Computed values

We ran HSE06 hybrid DFT on WZn₆ (Fm3̄m) and found that its V/N is 16.3 Å³ per atom.
When MgLiP (P4/nmm) is calculated with PET-OMat-S (machine-learned potential), the V/N is 16.0 Å³ per atom.
We ran r²SCAN+D3(BJ) on CClN (I4mm) and found that its V/N is 23.4 Å³ per atom. In experiments on CClN (Pmmn), the volume is 21.63 Å³/atom (diffraction).
When Cs₂BaGe₂Te₄ (C2/m) is calculated with HSE06 hybrid DFT, the V/N is 40.5 Å³ per atom.
When In2W3O12 (Pbcn) (-1.5% biaxial strain in the (001) plane) is calculated with DFT (PBEsol), the V/N is 18.5 Å³ per atom. In experiments on unstrained In2W3O12 (Pbcn), the volume is 18.38 Å³/atom (diffraction).
When alpha-Sr₂VO₄ (I4/mmm) (+1.5% (001) biaxial strain) is calculated with r2SCAN meta-GGA, the V/N is 13.4 Å³ per atom. In experiments on unstrained Sr2VO4 (I4/mmm), the volume is 13.22 Å³/atom (diffraction).
We ran HSE06 hybrid DFT on Ba₂LaNbO₆ (C2/m) and found that its V/N is 16.0 Å³ per atom. Experimentally, Ba2LaNbO6 (C2/m) has a volume of 15.61 Å³/atom (300 K, diffraction).
When CsCl-type RuAl is calculated with HISS+SOC, the V/N is 13.0 Å³ per atom. Experiment gives it a volume of 13.39 Å³/atom (diffraction).
We ran HSE06+D3 on C₉H₆FNO₃Te (P1̄) and found that its V/N is 11.2 Å³ per atom.
We ran r²SCAN+D3(BJ) on C8H4Cl2N2 (C2/c) (at 8 GPa) and found that its V/N is 9.2 Å³ per atom. Experiment gives C8H4Cl2N2 (C2/c) at ambient pressure a volume of 12.25 Å³/atom (120 K, diffraction).
When SiH₂Br₂ (C2/c) is calculated with HSE06+D3, the V/N is 24.9 Å³ per atom.
We ran PET-MAD-S 1.6+D3(BJ) (machine-learned potential) on CsK₂Cl₃ (P3̄m1) and found that its V/N is 33.7 Å³ per atom.
When In₄BP₅ (R3m) is calculated with GFN1-xTB (tight binding), the V/N is 23.9 Å³ per atom.
When KAgO₂ (C2/m) is calculated with vdW-DF2, the V/N is 17.9 Å³ per atom.
When CdHgZn₂Te₄ (Cm) is calculated with DFT (PBEsol), the V/N is 31.1 Å³ per atom.
We ran r2SCAN meta-GGA on CaGe₂O₅ (P1̄) and found that its V/N is 11.4 Å³ per atom. Measurements on it find a volume of 11.35 Å³/atom (diffraction).